Simulation summary

Crystal	Space group	System	Functional	ΔH_f [eV per atom]	experiment
Na2TlGdCl6	R-3	-	r²SCAN+rVV10	-2.1	-
Ac2S3	Ia-3	no spin	HSE06	-2.4	-
YMg2Ga	Cmcm	-	r²SCAN	-0.3	-
Ag3PO4	Cm	-	r²SCAN	-1.2	Ag3PO4 (P-43n): formation enthalpy = -1005 kJ/mol (298 K)
LaMg2	P63/mmc	-	r²SCAN	-0.1	-
RbPbLuF6	Pc	-	PBE	-3.2	-
Cs18Cu5O6Te6	P-1	-	r²SCAN	-1.2	-
Mn3Fe8AlS16	Pm	-	r²SCAN	-0.7	-
AgCuZnF6	R-3	-	r²SCAN	-1.9	-
tellurium dioxide	Pna21	-	r²SCAN	-1.0	TeO2 (P43212): formation enthalpy = -322.7 kJ/mol (298.15 K)
fluorite-type iron(II) fluoride	-	-	PBE	-1.8	FeF2 (P42/mnm): formation enthalpy = -2.457 eV/atom (298 K)
Cs2ZrF6	P-3m1	-	PBE	-3.4	-
Lu2MnFeO6	P21/c	-	r²SCAN	-2.9	-
LiBrO3	R3m	-	r²SCAN	-0.5	LiBrO3 (phase not stated): formation enthalpy = -356.4 kJ/mol (single crystal, 298 K)
cerium oxyfluoride	P4/nmm	-	r²SCAN	-4.1	-
KLuMg2Pb2	P4/nmm	-	r²SCAN	-0.3	-
thallium hexafluorosilicate	Fm-3m	-	r²SCAN0	-3.0	-
HfI2Br	Amm2	-	PBE0	-1.2	-
sodium antimonite	C2/c	-	r²SCANh	-1.6	-
MgCuSn	F-43m	-	r²SCAN	-0.2	-
CsIr2P2	I4/mmm	-	r²SCAN	-0.8	-
GdBiF6	P21/m	-	r²SCAN	-3.5	-
Rb2In4O7	P-31m	-	r²SCAN	-1.8	-
In7GeIrO8	F-43m	-	PBE	-1.3	-
Cr2TaWO8	Cmmm	-	r²SCAN	-2.6	-
Zr2Co	I4/mcm	-	PBE	-0.3	formation enthalpy = -79.3 kJ/mol (by direct synthesis calorimetry)
CaBi2S4	I-42d	-	r²SCAN+rVV10	-1.0	-
Ag2S3O10	C2	-	r²SCAN+rVV10	-1.1	-
Na2Tl5	P4/mbm	-	r²SCAN	0.0	-
PdSiBr7	P-1	-	r²SCAN+rVV10	-0.6	-
NaZn4Sb3	P63/mmc	-	r²SCAN	-0.2	-
Lu2Ni12As7	P-6	-	r²SCAN	-0.5	-